First-principles data

formula & symmetry & case & method & computed direct band gap [eV] & experimental value \\
\hline
K2AgBiI6 & Fm-3m & at 2 GPa & PBE & 1.602 & - \\
2H-silicon carbide & - & -1% biaxial strain parallel to (11-20) & HSE06@PBE & 4.984 & unstrained SiC (cubic, F-43m): smallest direct gap = 6.0 eV (300 K) \\
MgZn4SnO6 & P3m1 & - & HSE06@PBE & 1.222 & - \\
rocksalt strontium telluride & - & - & PBE & 2.414 & smallest direct gap = 3.6 eV (optical spectroscopy) \\